We ran PBE+SOC on a 2D sheet of GeSe and found that its calculated band-gap energy is 2.38 eV.
When ordered In<sub>0.5</sub>Ga<sub>0.5</sub>P (space group P-4m2, No. 115) is calculated with HSE03, the calculated band-gap energy is 1.75 eV. When In0.5Ga0.5P (alloy, F-43m) is measured, the band gap is 1.9 eV (295 K).
We ran revTPSS on HfZrSnSiO8 (space group Pmm2) (2 + 2 superlattice) and found that its calculated band-gap energy is 3.68 eV.
When FeSeS (space group P2/m, No. 10) ((1+1) SL) is calculated with WC, the calculated band-gap energy is 0.45 eV.
When a sheet of InSe is calculated with PBE+D3, the calculated band-gap energy is 1.67 eV.
When zinc-blende AlAs (space group F-43m, No. 216) is calculated with HSE06, the calculated band-gap energy is 2.16 eV. When it is measured, the band gap is 2.16 eV (approximate).
When ordered AlSb<sub>0.5</sub>As<sub>0.5</sub> (space group P-4m2, No. 115) ((1+1) SL) is calculated with HSE06@PBE, the calculated band-gap energy is 1.28 eV.
When NbMoCSi (space group P3m1) is calculated with r2SCAN+rVV10, the calculated band-gap energy is 0.00 eV.
We ran HSE03 on a 2D sheet of SnSiCS and found that its calculated band-gap energy is 1.09 eV.
When rock-salt CaTe (space group Fm-3m) is calculated with GW (G0W0 from PBEsol), the calculated band-gap energy is 2.70 eV. Experiment gives it an optical gap of 4.1 eV.
When a 2D sheet of SnSe<sub>2</sub> (bilayer, 180° twist, Se on top of Se) is calculated with HSE06@PBE, the calculated band-gap energy is 1.21 eV.
When CuAu-ordered In<sub>0.5</sub>Ga<sub>0.5</sub>Sb is calculated with B3LYP, the calculated band-gap energy is 0.00 eV. Experiment gives In0.5Ga0.5Sb (alloy, F-43m) a band gap of 0.34 eV.